CrTe16Se7O56 in No. 8 / HSE06+D3 / theoretical band gap: 3.27 eV
LiAlTeSe in Pna21 / HSE06+D3 / theoretical band gap: 3.60 eV
Be15Ge16BiP32 in No. 81 / HSE06 / theoretical band gap: 0.00 eV
YSbO4 in No. 2 / r2SCAN / theoretical band gap: 3.32 eV
GaBO3 in No. 152 / HSE06 / theoretical band gap: 5.83 eV
HfNbB2 in No. 38 / LDA / theoretical band gap: 0.00 eV
Ti3Sn7O20 in No. 65 / an optimally tuned hybrid with spin-orbit coupling / theoretical band gap: 4.22 eV
TlSrCl3 in No. 63 / r2SCAN+rVV10 / theoretical band gap: 4.31 eV
K2ZnSnSe4 in No. 121 / r2SCAN / theoretical band gap: 2.21 eV
ZrTi2C2 in No. 166 / LDA / theoretical band gap: 0.00 eV
Y8ScAl7O24 in P-1 / r2SCAN0 / theoretical band gap: 8.11 eV
Ag16Ga8B8OS31 in P1 / r2SCANh / theoretical band gap: 2.63 eV
Lu15YV16O64 in No. 119 / HSE06 / theoretical band gap: 4.48 eV
Na3Sr9Ag2 in No. 164 / r2SCAN / theoretical band gap: 0.00 eV
Cs2AgHg2Br8 in No. 12 / r2SCAN+rVV10 / theoretical band gap: 0.47 eV
CaInBr3 in No. 63 / G0W0 with spin-orbit coupling / theoretical band gap: 4.90 eV
BaHf(BO3)2 in R-3 / HSE06 / theoretical band gap: 6.70 eV
ScTa3N6 in No. 11 / r2SCAN / theoretical band gap: 0.63 eV
Sr5Ta4O15 in No. 164 / r2SCAN / theoretical band gap: 3.56 eV [expt.: band gap = 4.51 eV (powder, optical absorption)]
TaMo2 in No. 69 / r2SCAN / theoretical band gap: 0.00 eV
La2ZnO4 in No. 138 / DD-r2SCANH with spin-orbit coupling / theoretical band gap: 3.78 eV
ScTeI in No. 59 / HSE06 / theoretical band gap: 1.32 eV
Mg18Hg17GaS36 in C2 / r2SCANh / theoretical band gap: 0.00 eV
tetragonal KN3 in I4/mcm / HSE06 / theoretical band gap: 5.57 eV
InSb2Te4 in R-3m / r2SCAN+rVV10 / theoretical band gap: 0.00 eV
GeSiO4 in No. 152 / HSE06 / theoretical band gap: 6.55 eV
monoclinic GeAs in C2/m / r2SCAN+rVV10 / theoretical band gap: 0.65 eV [expt.: band gap = 0.8 eV (monoclinic layered, single crystal, 77 K, scanning tunnelling spectroscopy)]
La2BiCuS5 in No. 62 / HSE06 / theoretical band gap: 1.70 eV
Cs3Bi2I6Cl3 in P-3m1 / HSE06 / theoretical band gap: 2.65 eV [expt.: optical gap = 2.07 eV]
CaMg2Pt in Cmcm / r2SCAN / theoretical band gap: 0.00 eV
CuIn2AsTe2 in No. 9 / HSE06 / theoretical band gap: 0.65 eV
Y4SbTe3 in Cmmm / r2SCAN / theoretical band gap: 0.00 eV